Q: What does DFT-r2SCAN give for D022 vanadium trialuminide (ε_[110] = -0.8%, uniaxial) (remark: without LO-TO splitting)?
A: The highest zone-center phonon is 415 cm-1.

Task: estimate the DFT-PBEsol result for CuAu-ordered InGaP2 [P-4m2] (remark: without LO-TO splitting).
Answer: highest zone-center phonon 337 cm-1
Experiment gives InGaP2 (alloy, F-43m) a highest zone-centre phonon of 372 cm⁻¹ (infrared transmission).

Task: estimate the DFT-PBEsol result for the Pt-Ni-Al compound PtNiAl3 [P3m1] (remark: without LO-TO splitting).
Answer: highest zone-center phonon 385 cm-1

Q: What does PET-OMAD-S (machine-learned potential) give for the Li-Ni-Sn compound LiNi2Sn [Fm-3m] (remark: without LO-TO splitting)?
A: The highest zone-center phonon is 412 cm-1.

Task: estimate the DFT-PBEsol result for lithium zinc phosphide [F-43m] (pressurized to 3 GPa) (remark: without LO-TO splitting).
Answer: highest zone-center phonon 402 cm-1
Measurements on LiZnP (F-43m) at ambient pressure find a highest zone-centre phonon of 363 cm⁻¹ (Raman scattering).

Task: estimate the PET-OMAD-S (machine-learned potential) result for GaBP2 [P-4m2] (remark: without LO-TO splitting).
Answer: highest zone-center phonon 663 cm-1

Q: What does PET-OMAD-S (machine-learned potential) give for Al2NP [P-4m2] (remark: without LO-TO splitting)?
A: The highest zone-center phonon is 533 cm-1.

Task: estimate the DFT-PBEsol result for Pt2Si [I4/mmm] (at 5 GPa) (remark: without LO-TO splitting).
Answer: highest zone-center phonon 361 cm-1

Q: What does DFT-PBEsol give for indium(I) iodide [Cmcm] (remark: without LO-TO splitting)?
A: The highest zone-center phonon is 88 cm-1.

Q: What does PET-OMAD-S (machine-learned potential) give for the W-Ti compound W4Ti [R-3m] (remark: without LO-TO splitting)?
A: The highest zone-center phonon is 277 cm-1.

Task: estimate the DFT-PBEsol result for YLi2B2C [I4/mmm] (remark: without LO-TO splitting).
Answer: highest zone-center phonon 1404 cm-1

Task: estimate the PET-OMat-S (machine-learned potential) result for fluorite-type PtGa2 (shear strain of +2.25% between the [110] and [001] directions) (remark: without LO-TO splitting).
Answer: highest zone-center phonon 152 cm-1

Task: estimate the PET-OMAD-S (machine-learned potential) result for the Lu-Tl compound LuTl3 [Pm-3m] (remark: without LO-TO splitting).
Answer: highest zone-center phonon 99 cm-1

Q: What does DFT-PBEsol give for ScAlN2 [R-3m] (+1.6% biaxial strain in the (0001) plane) (remark: without LO-TO splitting)?
A: The highest zone-center phonon is 660 cm-1.

Q: What does PET-OMat-S (machine-learned potential) give for hexagonal Li3P [P63/mmc] (remark: without LO-TO splitting)?
A: The highest zone-center phonon is 479 cm-1.

Task: estimate the DFT-PBEsol result for hafnium vanadium nitride (HfVN2) [R3m] (remark: without LO-TO splitting).
Answer: highest zone-center phonon 541 cm-1